Computed values

formula; symmetry; system; experiment; functional; result
LiYCd2Te4; P-3m1; -; -; G0W0@r2SCAN (with r2SCAN's spin-orbit coupling added); "calculated direct QP gap (G₀W₀+SOC) 2.10 eV; calculated direct QP gap minus fundamental QP gap (G_0W_0, SOC included) 0.21 eV"
marcasite FeS2; Pnnm; temperature: 600, doping: 21; -; r2SCAN with spin-orbit coupling; "conductivity effective mass m*c at 600 K for an electron concentration of 10²¹ cm⁻³ 1.46 m_e; maximum n-type power factor at 600 K (τ = 10 fs) 114.6 μW/(cm K²); doping-optimised n-type power factor along the most favourable axis at 600 K for a 10 fs scattering time 139.1 μW/(cm K²); conductivity mass for p-type doping of 10²¹ cm⁻³ at 600 K 1.99 m_e; p-type power factor maximised over carrier concentration at 600 K for a 10 fs scattering time 66.0 μW/(cm K²); peak thermoelectric power factor (PF) for holes along the most favourable axis at 600 K with a constant relaxation time of 10 fs 88.0 μW/(cm K²)"
Ag3Au3In; Ama2; (010) surface; -; DFT-r2SCAN; work function φ 4.51 eV
hexagonal Rh3HoB2; P6/mmm; -; -; DFT-r2SCAN; average volume per atom 13.0 A^3/atom
tetragonal Nb2ZrC3; I4/mmm; -; -; DFT-r2SCAN; "mass per unit volume 7.34 g/cm3; cohesive energy Ec 7.65 eV atom⁻¹; N(EF) 0.319 per eV per atom"
tetragonal TlAg7Se; P4/nmm; -; -; a learned potential, on a structure that the potential relaxed and DFT didn't; "volume after relaxation with a machine-learning interatomic potential instead of DFT 19.08 A^3/atom; MLIP formation energy (MLIP-relaxed structure, no DFT relaxation) -0.068 eV atom⁻¹; ML-potential decomposition energy (negative if stable, structure relaxed by the potential and not by DFT) 18 meV per atom"
monoclinic Al4Si3O12; C2/m; temperature: 300; -; Boltzmann equation in r2SCAN; "r2SCAN BTE lattice thermal conductivity at room temperature, averaged over x, y and z 29.66 W/(m·K); κ_lat along the lowest-conductivity axis (T = 300 K, r²SCAN) 17.6 W/(m·K); κL,max/κL,min at room temperature (r2SCAN, BTE) 2.76; average phonon linewidth-to-frequency ratio at room temperature from the Boltzmann transport equation with r2SCAN 0.75 %; ratio of coherence conductivity κc to total lattice thermal conductivity κL at room temperature (BTE with the r2SCAN functional) 2.41 %"
Pt2IrTeSe5; Pm; -; -; DFT-r2SCAN; magnetization M 0.00 Bohr magnetons per atom
V6MnFe3; R-3m; (01-15) surface; -; DFT-r2SCAN; surface energy per unit area 2.53 J/m^2
orthorhombic Au2BaSiSe4; I222; -; -; r2SCAN+rVV10; E_form -0.84 eV atom⁻¹
Si11As7; P2/m; -; -; DFT-r2SCAN; magnetization M 0.00 Bohr magnetons per atom
rhombohedral Li2Se2; R-3m; -; -; r2SCAN+D4; calculated bandgap energy 0.45 eV
cubic AlLiGe; F-43m; (110) slab; -; DFT-r2SCAN; surface energy per unit area 0.88 J/m^2
tetragonal ZnCo3Si2; P4/mmm; -; -; DFT-r2SCAN; calculated bandgap energy 0.00 eV
LaMn2Ge2; I4/mmm; -; ordered moment = 3.13 μB (for Mn, roughly, the total of in-plane spiral and ferromagnetic components, at 28 K, by neutron diffraction, on a powder), saturation moment per atom = 0.6 μB (ThCr2Si2 type, powder, 4.2 K, at 20 kOe, Faraday method); DFT-r2SCAN; "largest local moment 3.72 Bohr magnetons; magnetization 0.00 T; magnitude of the spin polarization at the Fermi level 0.00 %; FM stabilisation energy against the most favourable competing order -111 meV per magnetic atom"
monoclinic ZnCd2AsI3; Pm; -; -; strained cells' levels (r2SCAN, without spin-orbit coupling); conduction-band deformation potential 4.0 eV